First-principles data

NiPt2Pd (space group #123)
functional: PET-OMat-S (machine-learned potential)
ΔH_f: -0.09 eV/atom

ScPtRhZn (space group #119)
functional: GGA-PBEsol
ΔH_f: -0.87 eV/atom

MgAg2SnSe4 (space group #82)
functional: r²SCAN
ΔH_f: -0.59 eV/atom

LiGeP (space group P3m1)
functional: GGA-PBEsol
ΔH_f: -0.30 eV/atom

La2YSn (space group #123)
functional: PET-OMAD-S (machine-learned potential)
ΔH_f: -0.56 eV/atom

V4MgC2Sb (space group #187)
functional: HSE06
remark: doubtful: it includes the strain energy of another functional's geometry
ΔH_f: -0.34 eV/atom

CdHg2ZnTe4 (space group #115)
functional: GGA-PBEsol
ΔH_f: -0.26 eV/atom

Au3NbSeTe3 (space group R3m)
functional: PET-OMAD-S (machine-learned potential)
ΔH_f: -0.20 eV/atom

HfZrN2 (space group I41/amd)
functional: SevenNet-0 (machine-learned potential)
ΔH_f: -1.75 eV/atom

TiTa2SiC4 (space group #156)
functional: r²SCAN
ΔH_f: -0.19 eV/atom

Mg2PbHgTe4 (space group P3m1)
functional: r²SCAN
ΔH_f: -0.63 eV/atom

MgMoO4 (space group P21/c)
functional: GAM
ΔH_f: -2.00 eV/atom
experimental value: MgMoO4 (C2/m): formation enthalpy -1400 kJ/mol (298 K, Kubaschewski's thermochemical tables)